First-principles data

Calculations on Mg4SnSiO8 in P2/m with MACE-MPA-0 (machine-learned potential) yield a V/N of 10 Å^3/atom.

With DFT-LDA, we obtain for a 2D sheet of LuNbSe6 a formation energy from the elements of -0.8 eV/atom.

With SevenNet-l3i5 (machine-learned potential), we obtain for Cd2Hg3Se2Te3 in Cm a formation energy from the elements of -0.3 eV/atom.

Calculations on Y5Ni5Ga in Cmcm with DFT (PBE) yield a V/N of 20 Å^3/atom.

Calculations on orthorhombic barium diiodide in Pnma (+1.5% [100] uniaxial strain) with r2SCAN+D3(BJ) yield a calculated smallest direct gap of 3.906 eV.

With TPSS, we obtain for Pb2ZnTe3 in I4/mmm (at 1 gigapascals) (remark: doubtful) a near-Fermi-level density of states (DOS, window half-width ≈ 0.2 eV) of 0.072 states/eV per atom.

Calculations on TaTi4C5 in I4/mmm (under biaxial strain of +1.6% in the (100) plane, other dimensions fixed) with DFT (PBE) yield a near-Fermi-level density of states (DOS, window half-width ≈ 0.2 eV) of 0.227 states/eV per atom, an E_strain of 10.26 meV per atom and a mean in-plane stress σ_∥ (positive = tensile) of 9.658 GPa.

With DFT (PBEsol), we obtain for half-Heusler HfPtGe in F-43m an electron effective mass m* of 0.99 mₑ.

With PET-MAD-S 1.6 (machine-learned potential), we obtain for V2TiC3 in P-3m1 an elastic stiffness constant C44 of 199.0 GPa.

Calculations on SnSi11 in R3 with SevenNet-l3i5 (machine-learned potential) yield a V/N of 21 Å^3/atom.

With MACE-MPA-0 (machine-learned potential), we obtain for CdZnSn2O6 in R3 (R3-type order, 54% pairs of dissimilar atoms) an elastic stiffness constant C44 of 39.18 GPa, an ω_max(Γ) of the simulation cell of 639.3 1/cm and an energy measured from that of the R3 ordering with an unlike-pair fraction of 46% of 40.96 meV per atom.

Calculations on LuHfNbAl in Pmm2 with DFT (PBE) yield a near-Fermi-level density of states (DOS, window half-width ≈ 0.2 eV) of 1.281 states/eV per atom and an average band velocity magnitude at E_F of 2.560 10⁵ m/s.

With DFT (PBEsol), we obtain for GeSiAs2O in Cc a harmonic mean of the directional hole effective masses of 0.505 mₑ.

With CHGNet 0.3.0 (machine-learned potential), we obtain for Be4TiV in F-43m (+0.8% biaxial strain parallel to (110)) an E_strain of 1.050 meV per atom and a mean in-plane stress σ_∥ (positive = tensile) of 1.983 GPa.

With hybrid DFT (HSE06), we obtain for Ga2TeSe in P-3m1 (-2.4% uniaxial strain along [0001]) a calculated smallest direct gap of 0.943 eV. In the lab, GaTe0.5Se0.5 (alloy, monoclinic, C2/m) shows a band gap of 1.8 eV (nanostructure, photoluminescence).

With PET-OMat-S (machine-learned potential), we obtain for K5CuSe3 in P-62m a formation energy from the elements of -0.9 eV/atom.

Calculations on WMo2N3 in Cmc2_1 (at 7.5 gigapascals) with WC yield a near-Fermi-level density of states (DOS, window half-width ≈ 0.4 eV) of 0.457 states/eV per atom.

With LAK, we obtain for Cu3Au-type PtCu3 a V/N of 13 Å^3/atom.

Calculations on Au4In in P-6m2 with r2SCAN+rVV10 yield a V/N of 18 Å^3/atom.

With DFT (r2SCAN), we obtain for ZrTi3O8 in P2/m a formation energy from the elements of -3.4 eV/atom.

Calculations on rock salt niobium(III) nitride with DFT (r2SCAN) yield an a-axis lattice constant of 4.411 angstrom, a crystal density of 8.275 g/cc and an average nearest-neighbor distance of 2.205 angstrom. In experiments on it, a = 4.388 Å (δ, NaCl type, N-deficient, NbN0.88-NbN0.98) and the density is 8.4 g/cm³ (NaCl type).

Calculations on CsCl-type MgPd in Pm-3m with DFT (PBEsol) yield a near-Fermi-level density of states (DOS, window half-width ≈ 0.2 eV) of 0.427 states/eV per atom.

With DFT (PBEsol), we obtain for wurtzite SiGe an a-axis lattice constant of 3.899 angstrom, a unit cell dimension c of 6.437 angstrom, a crystal density of 3.947 g/cc, an average nearest-neighbor distance of 2.392 angstrom, a d_min(Ge–first shell) of 2.392 angstrom and a maximum distance from Ge to its first-shell neighbors of 2.409 angstrom.

Calculations on BaCaNb2O6 in P4/mmm with MACE-MPA-0 (machine-learned potential) yield an elastic stiffness constant C44 of 38.68 GPa, a ν_H of 0.334, a polycrystalline longitudinal sound velocity of 6.762 km/s, a polycrystalline transverse sound velocity of 3.376 km/s and a θ_D from elastic constants of 471.1 K.